First-principles data

## AlGa4N5 [I-4m2], in the unit cell of In4AlN5
r2SCAN results
computed direct band gap: 0.861 eV
experimental value: Al0.2Ga0.8N (alloy, P63mc): band gap = 3.81 eV (film, photoluminescence peak)

## AsClSe [P3m1], at 4 GPa
HSE06+D3 results
computed direct band gap: 1.521 eV

## NbO5V [Pmn2_1], (001) plane strained biaxially by +0.8%
vdW-DF3-opt1 results
computed direct band gap: 1.977 eV

## alpha-GeTe
TPSSh results
computed direct band gap: 1.131 eV

## Se3SnSr2 [P-3m1]
HSE06 results
computed direct band gap: 1.946 eV

## Cd4MgSe2Te3 [R3m], at 2 GPa
GW (G0W0 from r2SCAN) results
computed direct band gap: 1.421 eV

## LiAg2SbS4 [I-4], -0.5% uniaxial strain along [110]
HSE06 results
computed direct band gap: 1.984 eV
strain energy: 0.089 meV/atom
stress along the uniaxial loading direction (positive for tension): -0.233 GPa

## Ag2PbS2Se2Si [C2]
HSE06 results
computed direct band gap: 2.349 eV
hole conductivity effective mass (directional harmonic mean): 0.621 m_0